DFT results

formula & space group & system & functional & remark & result & measured \\
\hline
LiAl$_4$InS$_4$Se$_4$ & P$\bar{4}$2m, no. 111 & - & DFT-r2SCAN & - & E$_{form}$ -1.12 eV atom⁻¹ & - \\
Cd3Zn4SSe6 & Cm & In substituting for Cd (site 1 of 3), 16.7% In & HLE16 & - & calculated largest energy gap near the Fermi level 1.695 eV; calculated HOMO-LUMO gap 0.000 eV & - \\
BaCdOS & P6$_3$mc, no. 186 & (11$\bar{2}$0) face, slab thickness = 8.3 Å & r²SCAN+D3(BJ) & - & valence band maximum below the vacuum level 4.73 eV & - \\
Sr$_2$SnO$_4$ & P4$_2$/ncm, no. 138 & Pb$_\text{Sn}$, substituted fraction x = 1/4 & r²SCAN+rVV10 & - & calculated largest energy gap near the Fermi level 2.834 eV; calculated HOMO-LUMO gap 2.834 eV & undoped Sr2SnO4 (Cmce): optical gap = 4.6 eV (roughly, at an unstated temperature, by optical absorption) \\
BaW$_2$O$_6$ & C2/m, no. 12 & substitutional vanadium on the W site, substituted fraction x = 1/8 & r²SCAN+rVV10 & doubtful: it includes the strain energy of another functional's geometry & substitutional energy -0.62 eV & - \\
epsilon-W$_2$C & - & - & HSEsol & - & N(E) within ~0.2 eV of E$_F$ 0.454 states/eV per atom & - \\
AgAl$_5$ & P3m1, no. 156 & V$_\text{Al}$[0] (site 2 of 10), 48-atom simulation cell & DFT-r2SCAN & - & N(E) within ~0.4 eV of E$_F$ 0.347 states/eV per atom & - \\
Mg$_6$CuZn & I4/mmm, no. 139 & - & DFT-PBEsol & without LO-TO splitting & highest optical phonon frequency at Γ 258 cm^-1 & - \\
ordered TiCl$_{1.5}$I$_{1.5}$ & Amm2, no. 38 & Cl$_\text{I}$[0] (site 1 of 2), supercell size: 32 atoms, reference: pure elements & BEEF-vdW & doubtful: it includes the strain energy of another functional's geometry & defect formation energy -1.05 eV & - \\
HfV$_3$C$_4$ & R$\bar{3}$m, no. 166 & (11$\bar{2}$0) face, slab thickness = 6.0 Å & BLYP & - & work function φ 3.34 eV & - \\
ordered GaTe$_{0.5}$Se$_{0.5}$ & - & Ga$_\text{Te}$[0] in a sheet, 32-atom simulation cell & DFT-PBEsol & doubtful & work function φ 4.78 eV & - \\
InAu$_2$SbBi$_2$ & R3m, no. 160 & - & PET-OMat-S (machine-learned potential) & - & volume per atom 27.8 Å^3/atom & - \\
BaBF$_5$ & Pmn2$_1$, no. 31 & - & DFT-PBEsol & - & volume per atom 13.5 Å^3/atom & - \\
MgZr3 & Pmmn & (100) surface, 10.3 Å film & DFT-HSE06 & - & calculated bandgap energy 0.00 eV & - \\
Ba$_2$Zn & I4/mmm, no. 139 & (110) face, slab thickness = 5.7 Å & DFT-HSE06 & - & work function φ 2.42 eV & - \\
delta-WC & - & Mg$_\text{W}$, doped with 4.17% magnesium & r²SCAN+SOC & - & N(E) within ~0.4 eV of E$_F$ 0.229 states/eV per atom & - \\